Calculated properties

According to HSE06, GdFeO3-type BiRhO3 has a calculated electronic band gap of 1.7 eV. Measurements on it find a band gap of 1.3 eV (powder, diffuse reflectance).
According to r2SCAN+SOC, the (110) surface plane of Ir3PtGa4 (space group #123) (10.3 Å slab) has a density of states within about 0.2 eV of the Fermi energy of 0.337 states/eV per atom.
At the CAM-B3LYP level, K2PbZrSe4 (space group #10) shows a calculated largest eigenvalue gap in the neighborhood of the Fermi level of 3.826 eV and a calculated HOMO-LUMO energy gap ΔEHL of 3.826 eV.
According to LDA, a thin (100)-oriented layer of NiAu5 (approximately 13 Å in thickness, {100}-oriented with respect to the parent tetragonal axes) has a calculated electronic band gap of 0.0 eV.
According to PBEsol+DMFT, the In_{Al} defect in MoCuAl2 (space group #123) (25% In-doped) has a max. long-lived d moment (PM state) of 0.316 μB and a max. d-shell μ_inst of 1.740 μB.
At the PBEsol level, the N_{O} defect (site 1 of 24) in K4H4Se2Mo5O23 (space group #5) (1 of 46 replaced) shows an a-axis lattice constant of 19.57 Å, a cell parameter along the b axis of 10.17 Å, a length of lattice vector c of 11.79 Å, an average distance from the dopant site to its 2 nearest neighbors of 1.042 Å and a volumetric strain based on volume per atom of 0.535 %.
At the WC level, a neutral S-on-Ag antisite in NaAgGa2S4 (space group I-4) (32-atom cell) shows a total magnetic moment per cell of 1 μB and a largest on-site spin moment of 0.529 μB.
According to r²SCAN, Na4Li4HfSnO8 (space group #2) (remark: doubtful) has a mh* (harmonic average over directions) of 1.568 m_e.
At the r²SCAN level, the Ga_{Sn} (q = 0) defect in Mg5GaSn (space group #123) (28-atom simulation cell) shows a density of states within about 0.4 eV of the Fermi energy of 0.269 states/eV per atom.
At the PET-OMAD-S (machine-learned potential) level, the (100) surface plane of W5Mo (space group #12) (18.9 Å slab) shows a surface formation energy of 4.3 J/m^2.
According to PBEsol, the (101) surface plane of HfMnAu4 (space group #123) (9.6 Å slab) has a vacuum work function of 4.9 eV.
At the WC level, the (010) surface of BaCuBiTe3 (space group P21/m) (4.4 Å film) (remark: doubtful: it includes the strain energy of another functional's geometry) shows a surface formation energy of 0.4 J/m^2.
At the r2SCAN+rVV10 level, the Si_{P} defect in monazite-type BiPO4 (space group #14) (1 of 4 replaced) shows a ΔE_sub of 1.4 eV.
At the PBEsol level, the (110) surface of YZn4Ga2 (space group Cmmm) (11.6 Å film) shows a density of states within about 0.2 eV of the Fermi energy of 0.344 states/eV per atom.
At the HISS level, the (100) surface plane of PbSbO2I (space group #63) (5.7 Å slab) shows a valence band maximum below the vacuum level of 7.2 eV.
According to PBEsol, the Ir_{Si} defect in cubic perovskite SrSiO3 (1 of 8 replaced) has a total magnetic moment per cell of 1 μB.
At the r²SCAN level, the In_{Nb} defect in Nb4N5 (space group #87) (1 of 16 replaced) shows an a-axis lattice constant of 6.933 Å, a length of lattice vector c of 4.275 Å, an average distance from the dopant site to its 6 nearest neighbors of 2.217 Å and a volumetric strain based on volume per atom of 1.434 %.
At the r²SCAN level, the Ge_{Sn} defect in Ni2SnAs (space group #59) (1 of 8 replaced) shows a density of states within about 0.4 eV of the Fermi energy of 0.495 states/eV per atom.
At the PBEsol level, PdRh2PtAg2 (space group #12) shows a V/N of 15 A^3/atom.
According to r²SCAN, the (010) surface plane of VNb2TaO8 (space group #44) (3.4 Å slab) (remark: not the ground state) has a surface formation energy of 1.0 J/m^2.
At the PBEsol level, the Se_{O} defect (site 3 of 3) in Na2TeO3 (space group #14) (1 of 24 replaced) shows a calculated largest eigenvalue gap in the neighborhood of the Fermi level of 2.827 eV and a calculated HOMO-LUMO energy gap ΔEHL of 2.827 eV.
At the r²SCAN level, Fe6Co6NiPt (space group #38) shows a ΔHf of -0.1 eV/atom.
At the optB88-vdW level, V substituting for Nb (6-fold site) in Ba5Nb4O15 (space group P-3m1) (1 in 4) shows a calculated largest eigenvalue gap in the neighborhood of the Fermi level of 1.816 eV and a calculated HOMO-LUMO energy gap ΔEHL of 1.816 eV. Measurements on undoped Ba5Nb4O15 (P-3m1) find a band gap of 3.78 eV (powder, diffuse reflectance).
At the M05 level, Zn3STe2 (space group P63mc) shows a calculated largest eigenvalue gap in the neighborhood of the Fermi level of 2.111 eV and a calculated HOMO-LUMO energy gap ΔEHL of 2.111 eV.
According to PBEsol, the V_{Al} (q = 0) defect in Ga4Al3Sb7 (space group #146) (28-atom supercell, referenced to the pure elements) has an E_f of 2.3 eV.
According to r2SCAN+rVV10+SOC, vanadium substituting for Mo in NbMo2Si6 (space group #21) (1 of 8 replaced) (remark: doubtful: it includes the strain energy of another functional's geometry) has a ΔE_sub of -0.1 eV.
According to PBEsol, MgCd2ZnTe4 (space group #8) has a ρ of 5.288 g/cm³, an average nearest-neighbor distance ⟨dNN⟩ of 2.715 Å, an a-axis lattice constant of 16.71 Å, a cell parameter along the b axis of 4.494 Å, a length of lattice vector c of 7.792 Å and a ∠(a, c) of the conventional cell of 117.7 degrees.
At the PBEsol level, the V_{Na} (q = 0) defect (2-fold site) in ordered Rb0.5Na2.5As (space group #71) (32-atom simulation cell) (remark: doubtful: the moment doesn't fit the electron count, so bands are partly filled on this k-mesh) shows a total magnetic moment per cell of 0.859 μB and a largest on-site spin moment of 0.090 μB.
According to r²SCAN, the (110) surface plane of La4AgAl (space group #123) (8.2 Å slab) has a surface formation energy of 0.7 J/m^2.
According to r²SCAN, the Be_{Si} defect (site 2 of 3) in open-framework Si (Si24) (4.17% Be-doped) has an a-axis lattice constant of 3.730 Å, a cell parameter along the b axis of 10.74 Å, a length of lattice vector c of 12.77 Å, an average distance from the dopant site to its 4 nearest neighbors of 2.283 Å and a volumetric strain based on volume per atom of -1.788 %.
According to r²SCAN, FePd2Ni5 (space group #139) has a density of states within about 0.4 eV of the Fermi energy of 0.780 states/eV per atom, an electron spin polarization in an energy window around EF of -56.85 % and a largest on-site spin moment of 3.202 μB.
According to SOGGA, a thin (110)-oriented layer of Mg3La4Sc (~11 Å thick, outermost La replaced by Y) has a density of states within about 0.2 eV of the Fermi energy of 1.448 states/eV per atom.